DFT results

* orthorhombic Al2SeS [Pmn21]: PBEsol (remark: doubtful) mean electron mass 0.88 electron masses
* spinel cadmium chromite [Fd-3m], no spin: r2SCAN energy relative to the ferromagnetic start 2441 meV per Cr atom
* LaFeTe3 [Pm-3m]: PBE volume 28.3 Å³ per atom
* tetragonal potassium hexachloroniobate(V) (KNbCl6) [I-4m2]: revPBE (remark: doubtful) mean electron mass 1.61 electron masses
* hexagonal BaCr4O9 [P-6c2]: r2SCAN net moment 0.57 μB per atom
* brucite-type MnH2O2: r2SCAN+rVV10 (remark: not the ground state) bulk modulus 63 GPa [measured: bulk modulus = 37 GPa (CdI2-type layered hydroxide, high-pressure powder XRD)]
* trigonal Al2InN3 [P-3m1], +1% biaxial strain in the (0001) plane: PBE strain normal to the (0001) plane -0.298 %
* orthorhombic WPbO4 [Pnna]: LDA volume 13.4 Å³ per atom [measured: WPbO4 (I41/a): volume = 14.91 Å³/atom (1 K, diffraction)]
* orthorhombic Ge2SSe [Pmn21]: rev-vdW-DF2 lattice constant a 3.789 Å, lattice constant b 10.82 Å, lattice constant c 4.354 Å, density 4.771 g/cm³, mean distance to the nearest neighbour 2.513 Å, shortest distance from S to its first shell of neighbours 2.444 Å
* monoclinic H2CdGeO4 [Pm]: HSE06@PBE calculated band gap 3.00 eV
* monoclinic lanthanum disilicate (La2Si2O7) [P21/m], +1% biaxial strain in the (001) plane: r2SCAN lattice constant a 5.181 Å, lattice constant b 8.763 Å, lattice constant c 7.542 Å, density 4.487 g/cm³, mean distance to the nearest neighbour 1.759 Å, shortest distance from Si to its first shell of neighbours 1.608 Å [measured: unstrained La2Si2O7 (type G (pseudo-orthorhombic, P21/n), P21/c): density = 4.71 g/cm³ (powder, X-ray density)]
* bismuth(III) selenide (Bi2Se3), ultrathin sheet: PBEsol+D3(BJ) ionization potential 5.86 eV
* orthorhombic Lu2SiGe [Pmn21]: PBEsol+D3(BJ) density of states within about 0.2 eV of the Fermi level 0.395 states/eV per atom
* boron nitride (BN), ultrathin sheet, -0.75% biaxial strain in its plane: r2SCAN energy relative to the unstrained cell 3.872 meV/atom, mean in-plane stress, positive in tension -2.887 N/m
* rhombohedral CoCu [R-3m], +1.5% uniaxial strain along [11-20]: MEAM (force field) energy relative to the unstrained cell 1.538 meV/atom, uniaxial stress, positive in tension 2.776 GPa
* tetragonal lanthanum tantalate (LaTaO4) [P-4m2]: PBE volume 12.8 Å³ per atom [measured: LaTaO4 (Cmc21): volume = 13.61 Å³/atom (diffraction)]
* Ru2Rh [C2/c]: LDA volume 13.1 Å³ per atom
* SnSiO4 [C2], +1.6% uniaxial strain along [010], other dimensions held: PBEsol energy relative to the unstrained cell 0.247 meV/atom, uniaxial stress, positive in tension 0.603 GPa
* monoclinic Si4C3Ge [Pm], +2% biaxial strain in the (001) plane, other dimensions held: PBEsol mean distance to the nearest neighbour 1.974 Å, shortest distance from Si to its first shell of neighbours 1.872 Å, longest distance from Si to its first shell of neighbours 2.309 Å
* rhombohedral Co3NiSi8 [R-3m], +3% biaxial strain in the (0001) plane: MACE-MPA-0 (machine-learned potential) energy relative to the unstrained cell 24.30 meV/atom, mean in-plane stress, positive in tension 9.248 GPa
* rock-salt sodium iodide: PBEsol volume 32.9 Å³ per atom [measured: volume = 33.90 Å³/atom (diffraction)]
* orthorhombic Pt5NiSi3 [Amm2], -3% biaxial strain in the (001) plane: PBEsol volume 13.8 Å³ per atom
* rhombohedral GaIn3O6 [R-3]: r2SCAN calculated band gap 2.07 eV
* monoclinic InGaO3 [C2/m]: MACE-MPA-0+D3(BJ) (machine-learned potential) energy of formation -1.95 eV per atom